{"formula": "LiNbCl6", "sg": "R-3, No. 148", "xc": "SevenNet-l3i5 (machine-learned potential)", "elastic modulus C44 [GPa]": 7.42, "Voigt-Reuss-Hill Poisson ratio ν_VRH": 0.200, "polycrystalline longitudinal elastic wave velocity vl [km/s]": 2.778, "isotropic aggregate VS [km/s]": 1.701, "elastic-constant Debye temperature TD [K]": 188.8}
{"formula": "HfTiVN3", "sg": "P3m1, No. 156", "xc": "PET-OMAD-S (machine-learned potential)", "elastic modulus C44 [GPa]": 186.3, "Voigt-Reuss-Hill Poisson ratio ν_VRH": 0.272, "polycrystalline longitudinal elastic wave velocity vl [km/s]": 7.028, "isotropic aggregate VS [km/s]": 3.933, "elastic-constant Debye temperature TD [K]": 610.2}
{"formula": "BaAu2Se2", "sg": "I4/mmm, No. 139", "xc": "LDA", "elastic modulus C44 [GPa]": 16.25, "Voigt-Reuss-Hill Poisson ratio ν_VRH": 0.374, "polycrystalline longitudinal elastic wave velocity vl [km/s]": 3.280, "isotropic aggregate VS [km/s]": 1.472, "elastic-constant Debye temperature TD [K]": 173.3}
{"formula": "Li2NbBiO6", "sg": "R3", "xc": "SevenNet-0 (machine-learned potential)", "elastic modulus C44 [GPa]": 12.38, "Voigt-Reuss-Hill Poisson ratio ν_VRH": 0.337, "polycrystalline longitudinal elastic wave velocity vl [km/s]": 4.153, "isotropic aggregate VS [km/s]": 2.058, "elastic-constant Debye temperature TD [K]": 297.1}
{"formula": "TaMnP", "sg": "P4/nmm, No. 129", "xc": "PET-OMat-S (machine-learned potential)", "elastic modulus C44 [GPa]": 110.9}
{"formula": "SnSiC2", "sg": "P3m1, No. 156", "xc": "PET-MAD-S 1.6 (machine-learned potential)", "elastic modulus C44 [GPa]": 98.46}
{"formula": "L12 TiZn3", "xc": "PBEsol", "elastic modulus C44 [GPa]": 85.11, "Voigt-Reuss-Hill Poisson ratio ν_VRH": 0.311, "polycrystalline longitudinal elastic wave velocity vl [km/s]": 5.048, "isotropic aggregate VS [km/s]": 2.646, "elastic-constant Debye temperature TD [K]": 362.4}
{"formula": "Co3NiGeSi3", "sg": "R3, No. 146", "xc": "PET-OMat-S (machine-learned potential)", "elastic modulus C44 [GPa]": 82.57, "Voigt-Reuss-Hill Poisson ratio ν_VRH": 0.296, "polycrystalline longitudinal elastic wave velocity vl [km/s]": 6.578, "isotropic aggregate VS [km/s]": 3.538, "elastic-constant Debye temperature TD [K]": 523.1}
{"formula": "LiBiO3", "sg": "R-3c, No. 167", "xc": "SevenNet-0 (machine-learned potential)", "elastic modulus C44 [GPa]": 59.03}
{"formula": "CeRhHg2In3", "sg": "P-4m2, No. 115", "xc": "MACE-MPA-0 (machine-learned potential)", "elastic modulus C44 [GPa]": 39.33}
{"formula": "ScGaN2", "sg": "P4/mmm, No. 123", "xc": "LDA", "elastic modulus C44 [GPa]": 159.0}
{"formula": "In4B3P7", "sg": "R3m, No. 160", "xc": "PET-MAD-S 1.6 (machine-learned potential)", "elastic modulus C44 [GPa]": 36.74, "Voigt-Reuss-Hill Poisson ratio ν_VRH": 0.294, "Vickers hardness (empirical model) [GPa]": 6.096, "polycrystalline longitudinal elastic wave velocity vl [km/s]": 5.642, "isotropic aggregate VS [km/s]": 3.045, "elastic-constant Debye temperature TD [K]": 377.2}
{"formula": "Hf7NbC4", "sg": "R3m, No. 160", "xc": "SevenNet-l3i5 (machine-learned potential)", "elastic modulus C44 [GPa]": 48.14}
{"formula": "InN", "xc": "PET-OMAD-S+D3(BJ) (machine-learned potential)", "elastic modulus C44 [GPa]": 44.35, "Voigt-Reuss-Hill Poisson ratio ν_VRH": 0.340, "Vickers hardness (empirical model) [GPa]": 7.501, "polycrystalline longitudinal elastic wave velocity vl [km/s]": 5.395, "isotropic aggregate VS [km/s]": 2.659, "elastic-constant Debye temperature TD [K]": 358.6, "measured": "Knoop hardness 1140 kgf/mm² (wurtzite), Debye temperature 660 K (wurtzite, calorimetric, calorimetry); InN (P63mc): C44 55 GPa (film, grazing-incidence inelastic x-ray scattering)"}
{"formula": "Ba2TiNbO6", "sg": "P4/mmm, No. 123", "xc": "SevenNet-0 (machine-learned potential)", "elastic modulus C44 [GPa]": 82.88}
{"formula": "Fe3CoPdNi", "sg": "P4mm", "xc": "MACE-MPA-0 (machine-learned potential)", "elastic modulus C44 [GPa]": 98.59, "Voigt-Reuss-Hill Poisson ratio ν_VRH": 0.335, "polycrystalline longitudinal elastic wave velocity vl [km/s]": 5.142, "isotropic aggregate VS [km/s]": 2.563, "elastic-constant Debye temperature TD [K]": 369.3}